First-principles data

In experiments on Bi2O2Se (I4/mmm), the volume is 18.49 Å³/atom (diffraction).
Task: estimate the AM05 result for Bi2O2Se in I4/mmm.
Answer: atomic volume 18.3 Å³ per atom

Q: What does PBE give for Co2PtPd in Cmmm?
A: The electronic density of states near the Fermi level (within about 0.2 eV) is 1.191 states/eV per atom, the average band velocity magnitude at EF is 3.147 10⁵ m/s, the spin polarisation in the vicinity of the Fermi level is -70.33 %, the maximum local spin moment is 1.906 μB, the direction-averaged Drude plasma frequency is 6.232 eV and the direction-averaged ρλ is 6.820 10⁻¹⁶ Ω m².

Task: estimate the PBEsol result for CuZn5O6 in P3m1 (remark: doubtful).
Answer: electronic density of states near the Fermi level (within about 0.4 eV) 0.242 states/eV per atom and spin polarisation in the vicinity of the Fermi level -24.28 %

Task: estimate the LDA result for SnGeS2 in Cm (+1.5% biaxial strain in the (001) plane) (remark: doubtful).
Answer: shortest S–neighbor distance in the first coordination shell 2.536 Å